With PET-OMAD-S+D3(BJ) (machine-learned potential), we obtain for SrGeMoO6 (P312, trigonal) an average volume per atom of 13 Å³ per atom. Calculations on CdZnTe2 (R3m, rhombohedral) with PBE0@PBE yield a calculated smallest direct gap of 2.030 eV. Calculations on CoAgAl2 (P4/mmm, tetragonal) ((110)-layered antiferromagnetic order) with GGA-PBEsol yield a magnetization M of 0.0 Bohr magnetons per atom. Calculations on SnSi3C2Ge2 (Pm, monoclinic) (biaxially strained by -0.8% in the (010) plane) with r²SCAN yield a unit cell dimension a of 5.058 Å, a cell parameter along the b axis of 3.607 Å, a c-axis length of 7.190 Å, a calculated density of 4.712 g/cm^3, an average nearest-neighbor distance of 2.036 Å and a min. Sn–1NN distance of 2.218 Å. With GGA-PBEsol, we obtain for W3MoSi8 (P2/m, monoclinic) a DOS within ~0.4 eV of EF of 0.122 states/eV per atom, a Voigt–Reuss–Hill shear modulus of 198.3 GPa and a Hill-averaged Young's modulus of 461.9 GPa. Calculations on cubic double perovskite Sr2ZnMoO6 with r²SCAN yield a calculated smallest direct gap of 2.657 eV. Calculations on δ′-niobium nitride (P6_3/mmc, hexagonal) (starting prototype: NiAs) with r²SCAN yield a ΔEf of -1.1 eV atom⁻¹. Experiment gives NbN (ε, hexagonal, P63/mmc) a formation enthalpy of -234 kJ/mol. With LDA, we obtain for SrAl2ZrO6 (I-42m, tetragonal) a mh* (harmonic average over directions) of 0.969 m_0. With SevenNet-l3i5 (machine-learned potential), we obtain for Pb4SnSe5 (I4/mmm, tetragonal) a second-order elastic constant C44 of 12.70 GPa, a Voigt-Reuss-Hill Poisson ratio ν_VRH of 0.298, a polycrystalline longitudinal sound velocity of 3.143 km s⁻¹, a transverse elastic wave velocity in the polycrystal of 1.687 km s⁻¹ and a Debye temperature (elastic) of 181.2 K. With GGA-PBE, we obtain for ZrHf3Si4 (Pmm2, orthorhombic) (remark: doubtful: it includes the strain energy of another functional's geometry) a ΔEf of -0.5 eV atom⁻¹. With GGA-PBE, we obtain for Ga2AsBi (P-4m2) (on the lattice of Ga2AsSb) an average nearest-neighbor distance of 2.553 Å and a mean distance between the bismuth site and the 4 closest atoms of 2.684 Å. With LDA+U, we obtain for MgZnO2 (P-4m2, tetragonal) an average volume per atom of 11 Å³ per atom. Calculations on CdSn5O6 (Cm) with LDA yield a ΔEf of -1.5 eV atom⁻¹. Calculations on CoIn2Ni (P4/mmm, tetragonal) with MACE-MPA-0 (machine-learned potential) yield an average volume per atom of 15 Å³ per atom. Calculations on TaNb4N5 (Amm2, orthorhombic) (biaxially strained by +2.4% in the (010) plane) with GGA-PBEsol yield a unit cell dimension a of 2.928 Å, a cell parameter along the b axis of 2.896 Å, a c-axis length of 26.00 Å, a calculated density of 9.380 g/cm^3, an average nearest-neighbor distance of 2.235 Å and a min. Ta–1NN distance of 2.230 Å. With PW91, we obtain for RuCo11 (Pmm2, orthorhombic) (remark: doubtful: it includes the strain energy of another functional's geometry) a ΔEf of 0.0 eV atom⁻¹. Calculations on In2Al2AsPSb2 (Pmm2) with GGA-PBE yield an average volume per atom of 29 Å³ per atom. Calculations on LaLuAl2O6 (I-42m) with HSE06@PBE yield a calculated energy band gap of 5.6 eV. With MACE-MPA-0 (machine-learned potential), we obtain for BaB2S4 (Cc, monoclinic) (biaxially strained by -1.2% in the (100) plane) a total energy per atom referenced to zero strain of 1.314 meV/atom and a mean biaxial stress (tension positive) of -0.795 GPa. Calculations on LiFe3F7 (C2/c) with r²SCAN yield a magnetization M of 0.0 Bohr magnetons per atom. With HSE06@PBE, we obtain for a two-dimensional crystal of gallium telluride (GaTe) (-2% in-plane biaxial strain) an ionisation energy of 5.7 eV. With GGA-PBEsol, we obtain for Ga4Al2Sb2PN3 (Pm, monoclinic) a min. Sb–1NN distance of 2.553 Å and a first-shell Sb bond distance (max.) of 2.759 Å. With PBE+SOC, we obtain for LiCu2 (P6/mmm, hexagonal) a DOS within ~0.2 eV of EF of 0.279 states/eV per atom and a mean Fermi speed of 9.873 10⁵ m/s. With EAM (force field), we obtain for CoFe (R-3m) a ΔE relative to P2/c of 34.95 meV/atom. Calculations on Cd4TeSe2S (P-42m, tetragonal) with PET-OMat-S+D3(BJ) (machine-learned potential) yield an average volume per atom of 29 Å³ per atom. With GGA-PBE, we obtain for Mg4SSe2Te (Pm, monoclinic) a mean distance between the magnesium site and the 4 closest atoms of 2.621 Å. With GGA-PBE, we obtain for t-selenium a Voigt–Reuss–Hill shear modulus of 6.40 GPa, a Hill-averaged Young's modulus of 15.67 GPa, a second-order elastic constant C11 of 7.58 GPa, a second-order elastic constant C12 of 2.50 GPa and a second-order elastic constant C13 of 9.24 GPa. Experiment gives Se (P3221) a shear modulus of 9 GPa, a Young's modulus of 24 GPa, a C11 of 19.8 GPa (single crystal), a C12 of 7.3 GPa (trigonal, single crystal, 298 K) and a C13 of 20.2 GPa (single crystal). Calculations on LiBiZr2Se6 (Pmm2, orthorhombic) with HSE06@PBE yield a calculated smallest direct gap of 1.906 eV. Calculations on HfPtSe2Te2 (Pm, monoclinic) ((100) plane strained biaxially by -4.5%, remaining dimensions unchanged) with PBE+D3(BJ) yield an average nearest-neighbor distance of 2.614 Å, a min. Pt–1NN distance of 2.561 Å and a first-shell Pt bond distance (max.) of 2.809 Å. With GFN1-xTB (tight binding), we obtain for ruthenium (Ru) (Im-3m, cubic) an average volume per atom of 15 Å³ per atom. When Ru (P63/mmc) is measured, the volume is 13.57 Å³/atom (diffraction). With GGA-PBEsol, we obtain for KTi2CP (P4mm, tetragonal) (biaxially strained by -1.5% in the (110) plane) (remark: without LO-TO splitting) a top zone-centre optical mode of 609 cm⁻¹. With GGA-PBE, we obtain for gadolinium aluminate (GdAlO3) (C2/m, monoclinic) a ΔEf of -3.1 eV atom⁻¹. In experiments on GdAlO3 (perovskite, Pnma), the formation enthalpy is -1785 kJ/mol (298 K).